Benchmark for Er5Sb3 (Pnma)

Volume
- calculated, r2SCAN+rVV10: 26.64 Å³/atom
- expt.: 26.66 Å³/atom (diffraction)